Calculated properties

compound  space group  system  experiment  method  remark  result
TaNb2B2 (tantalum niobium boride)  P4/mbm, #127  -  -  DFT-r2SCAN  -  V/N 12.7 Å^3/atom
Zr3TiBe2B6 (zirconium titanium beryllium boride)  P6/mmm, #191  -  -  DFT-r2SCAN  -  V/N 10.5 Å^3/atom
Cs2Ni2W3O12 (cesium nickel tungsten oxide)  P2_13, #198  temperature: 300  -  r2SCAN+U  -  Γ_4ph/Γ_total of heat-carrying phonons at 300 K (r2SCAN+U, BTE) 27.0 %; r2SCAN+U BTE phonon MFP at 50% thermal conductivity accumulation at 300 K 18.4 nm
CoRu3Sb9Te3  R-3, #148  -  -  DFT-r2SCAN  -  density 7.68 g/cm^3; formation energy with respect to competing phases 12 meV atom⁻¹; cohesive energy (E_coh) 3.59 eV per atom
K2MgV2O7  P-421m  -  -  r2SCAN+U  -  net magnetization 0.00 μ_B/atom
RuRh2Si4 (ruthenium rhodium silicide)  I4_1/a, #88  -  -  DFT-r2SCAN  -  theoretical band gap 0.16 eV
(110) LiMg2SbP surface  Cmcm, #63  -  -  r2SCAN+rVV10  -  specific surface energy 0.54 J m-2
Mg2Cd2SeS3  R3m, #160  temperature: 300  -  DFT-r2SCAN  -  κ_L along c at 300 K (r2SCAN-BTE) 3.66 W m⁻¹ K⁻¹
TiSn2GeO6  R3m, #160  -  -  DFT-r2SCAN  -  theoretical band gap 1.13 eV
intermetallic ScTaMn3Co  P2_13, #198  -  -  r2SCAN, Reuss's bound at 300 K  -  B_R (300 K, r2SCAN) 103.2 GPa
CaLa2Si2S2  R-3m, #166  -  -  DFT-r2SCAN  -  line resistivity at 8 nm linewidth and 300 K (square cross-section, r2SCAN with any spin-orbit coupling correction) 36.0 μΩ·cm; Drude relaxation time at 300 K (r2SCAN, with any spin-orbit correction) 12.8 fs; r2SCAN Ziman electron-phonon resistivity at 77 K, SOC-corrected where applicable 4.41 μΩ·cm; Drude plasma energy at the r2SCAN level, with any correction for the spin-orbit interaction 3.22 eV; r2SCAN phonon-limited temperature coefficient of resistivity α at 300 K with any correction for spin-orbit coupling 0.398 % per K; ratio of the resistivity along the least conductive direction to that along the most conductive 449.36
In5As3P2  Imm2  -  -  r2SCAN+rVV10  -  density 5.29 g/cm^3; formation energy with respect to competing phases 3 meV atom⁻¹; cohesive energy (E_coh) 3.31 eV per atom
SiO(SO3)  P2_1/c, #14  -  -  r2SCAN+rVV10  -  net magnetization 0.00 μ_B/atom
SrCa3Cl8 (strontium calcium chloride)  Pm-3m, #221  (111) surface  -  DFT-r2SCAN  -  specific surface energy 0.21 J m-2
BaGe2As2  P4_2mc, #105  temperature: 300, bands: hse06, carriers: electrons, doping: 19  -  phonons at Γ and the response to a field (r2SCAN)  -  static permittivity entered in the AMSET transport calculation 19.8; effective polar-optical-phonon (POP) energy 16 meV
B2 RuAl  Pm-3m  -  shear modulus 106 GPa (polycrystal, experimental column of Table 8), Young's modulus 271 GPa (polycrystal, experimental column of Table 8)  DFT-r2SCAN  -  modulus of elasticity in shear 117 GPa; E 299 GPa
AlN (aluminum nitride)  Pnnm, #58  -  AlN (wurtzite, P63mc): bulk modulus 210 GPa (derived from measured elastic constants)  DFT-r2SCAN  -  bulk elastic modulus 205 GPa
GdAlO3 perovskite  -  -  -  DFT-r2SCAN  -  Λ at κ_cum/κ_L = 0.5 (r2SCAN phonon BTE, 300 K) 82.9 nm; τ_4ph⁻¹/τ_tot⁻¹ for heat-carrying modes (r2SCAN-BTE, T = 300 K) 4.7 %
Bi2ZnO6 (bismuth zinc oxide)  P4_2/mnm, #136  temperature: 300, grain: 50  -  Boltzmann equation in r2SCAN  without scattering by electrons  mean κ_lat at T = 300 K obtained by solving the phonon Boltzmann equation with r2SCAN force constants 7.82 W m⁻¹ K⁻¹; r2SCAN BTE phonon thermal conductivity κ_ph in the direction of poorest heat conduction at 300 K 7.60 W m⁻¹ K⁻¹; anisotropy factor κ_lat(max)/κ_lat(min) at T = 300 K from the BTE with the r2SCAN meta-GGA 1.04; mean phonon thermal conductivity κ_ph at 300 K and 50 nm grain size calculated with the r2SCAN functional 4.5 W m⁻¹ K⁻¹
Mg6Ga2N (magnesium gallium nitride)  P4/mmm, #123  (100) surface  -  DFT-r2SCAN  -  specific surface energy 0.90 J m-2
ScW2C3  Immm  -  -  DFT-r2SCAN  -  V/N 10.7 Å^3/atom
CrBO3  R-3c, #167  temperature: 300  -  r2SCAN+U  without scattering by spins  lattice thermal conductivity along the most conductive direction at 300 K (BTE, r2SCAN+U) 50.98 W m⁻¹ K⁻¹; orientation-averaged κ_ph at 300 K with all elements monoisotopic (Boltzmann transport, r2SCAN with a Hubbard U correction) 50.56 W m⁻¹ K⁻¹; κ_L along a at 300 K (BTE, r2SCAN+U) 50.98 W m⁻¹ K⁻¹; b-axis lattice thermal conductivity κ_l at T = 300 K from Boltzmann transport theory at the r²SCAN+U level 50.98 W m⁻¹ K⁻¹; c-axis lattice thermal conductivity at 300 K from the Boltzmann transport equation with r2SCAN+U 46.41 W m⁻¹ K⁻¹
Er2O2Se  P-3m1  -  volume 16.79 Å³/atom (diffraction)  DFT-r2SCAN  -  V/N 16.6 Å^3/atom
In2AsP  Pna2_1, #33  -  -  DFT-HSE06  -  theoretical E_g (direct) 0.92 eV; density 5.15 g/cm^3; formation energy with respect to competing phases 9 meV atom⁻¹
La2BiV2O8(PO4)  C2/c, #15  -  -  DFT-HSE06  -  theoretical band gap 4.10 eV
HgAl2SnP4 (mercury aluminum tin phosphide)  I-4, #82  -  -  DFT-HSE06  -  theoretical band gap 1.88 eV
intermetallic AgAl4  R-3m, #166  -  -  DFT-r2SCAN  -  V/N 16.2 Å^3/atom
Y2ZrN3  P-3m1  (01-13) surface  -  DFT-r2SCAN  -  specific surface energy 1.62 J m-2
Ca2RuPdH6 (calcium ruthenium palladium hydride)  Fm-3m, #225  temperature: 600, bands: hse06, doping: 21  -  Boltzmann transport at a constant relaxation time (r2SCAN's bands fitted to HSE06's, with spin-orbit coupling)  -  Seebeck coefficient at 600 K and a hole concentration of 10²¹ cm⁻³ in the constant relaxation time approximation 144 μV/K; inertial (conductivity) effective mass at 10²¹ holes/cm³ and 600 K 0.42 m_e; Fermi surface complexity factor at a hole concentration of 10²¹ cm⁻³ and 600 K 17.6; maximum p-type power factor at 600 K (τ = 10 fs) 141.7 μW/(cm K²); maximum p-type power factor along the best axis at 600 K (τ = 10 fs) 141.7 μW/(cm K²); p-type power factor anisotropy at 600 K (best-axis peak over worst-axis value at the same doping) 1.0
Li5NbO5 (lithium niobium oxide)  C2/m, #12  -  -  DFT-HSE06  -  highest principal lattice thermal conductivity at 300 K from the Peierls–Boltzmann equation with the HSE06 hybrid functional 5.36 W m⁻¹ K⁻¹
Mn2HfO6 (manganese hafnium oxide)  P-31m, #162  temperature: 300, mass of: Hf, mass: 91.2  -  Boltzmann equation in r2SCAN+U, with Hf's mass set to 91.2  -  average frequency-normalised phonon broadening at 300 K from Boltzmann transport in r2SCAN+U with a modified mass for one element 0.80 %; fraction of κ_L due to wave-like tunneling at 300 K from the r2SCAN+U Boltzmann transport equation with one element's atomic mass altered 1.00 %; τ_4ph⁻¹/τ_tot⁻¹ of heat-carrying modes (300 K, BTE, r²SCAN+U, modified mass for one element) 3.0 %; mean free path above which phonons carry half of the heat at 300 K (Boltzmann transport equation, r²SCAN+U, altered mass for one element) 72.6 nm
Bi5Ir2O12 (bismuth iridium oxide)  C2/m, #12  -  -  DFT-r2SCAN  -  modulus of elasticity in shear 48 GPa; E 128 GPa